According to HSE06 hybrid DFT, BaF3LaO (P4/nmm) has a calculated E_gap of 5.9 eV. According to r2SCAN+rVV10, NbSe8SrTiTl5 (Pc) has a maximum acousto-optic figure of merit M2 for longitudinal waves of 492.94 10⁻¹⁵ s³/kg, a maximum n⁷p²/(ρv) for Brillouin scattering of 5047 10⁻⁹ m² s/kg, a pressure coefficient of the mean refractive index of 107.91 10⁻³ per GPa and a stress-optical constant C_max of 49.24 per TPa. According to r2SCANh, Cu4TiTeSe3 (R3m) has a calculated minimum direct energy gap of 0.78 eV, a volumetric mass density of 5.95 g/cm3 and a formation energy with respect to competing phases of 16 meV atom⁻¹. At the r2SCAN+rVV10 level, SbSe (Cmce) shows a calculated E_gap of 0.3 eV. According to r2SCAN meta-GGA, MoO11Sn4 (100) (P-1) has an E_vac − E_VBM of 7.8 eV. According to r2SCAN meta-GGA, ScNbB4 (P6/mmm) has a volumetric mass density of 5.27 g/cm3, an E_coh of 6.81 eV per atom and a DOS(EF) of 0.149 per eV per atom. According to r2SCAN+rVV10, O4SeTe (Cc) has an incompressibility of 38 GPa. At the r2SCAN+U level, Cr3Fe2O12 (Pbcn) shows a site magnetic moment (max.) of 3.96 μ_B, a volume magnetization μ0M of 0.00 T and an energy advantage of parallel spin alignment over the best alternative arrangement of -19 meV per magnetic atom. At the r2SCAN meta-GGA level, Ni4P12Sr (Im-3) shows an incompressibility of 122 GPa. According to r2SCAN+U, MnPtO4 (P21/c) has a net magnetization of 0.0 μB/atom. At the r2SCAN meta-GGA level, Ca3O8Sc4 (10-11) (R-3m) shows an E_vac − EF of 3.3 eV. According to r2SCAN, Reuss's bound at 300 K, CrNiAl2 (P4/mmm) has a Reuss bulk modulus KR at 300 K (r2SCAN) of 117.3 GPa. At the r2SCAN meta-GGA level, Ac5GePb3 (11-22) (P6_3/mcm) shows an E_vac − EF of 3.1 eV. According to Boltzmann equation in PET-MAD, on a structure that the potential relaxed and DFT didn't, rutile stannic oxide (P4_2/mnm) (temperature: 300) has a coherence (tunnelling) conductivity normalised to total κL at 300 K (BTE, MLIP force constants) of 0.00 %, a proportion of heat-carrying phonon scattering due to 4-phonon interactions at 300 K (Peierls-Boltzmann equation, machine-learning force field) of 4.0 %, a phonon mean free path at 50% cumulative lattice thermal conductivity at 300 K (BTE, machine-learning potential) of 67.4 nm, a 300 K lattice thermal conductivity (LTC) along a from the Peierls–Boltzmann equation using a machine-learned potential of 37.55 W/mK, a lattice thermal conductivity κb at 300 K from BTE calculations with an ML potential of 37.55 W/mK and a MLIP-based BTE lattice thermal conductivity along c at 300 K of 59.66 W/mK. In the lab, it shows a thermal conductivity of 55 W/(m K) (rutile, in the basal plane) and a thermal conductivity of 51.4 W/(m K) (tetragonal, single crystal, along c, 298 K, laser flash). According to HSE06 hybrid DFT, SiC (silicon carbide) (P-3m1) has an atomic volume of 10 Å³ per atom. When SiC (R3m) is measured, the volume is 10.35 Å³/atom (diffraction). At the r2SCAN meta-GGA level, TlPbBi2NiNb3O13 (P1) shows a volumetric mass density of 7.63 g/cm3, a formation energy with respect to competing phases of 17 meV atom⁻¹ and an E_coh of 5.44 eV per atom.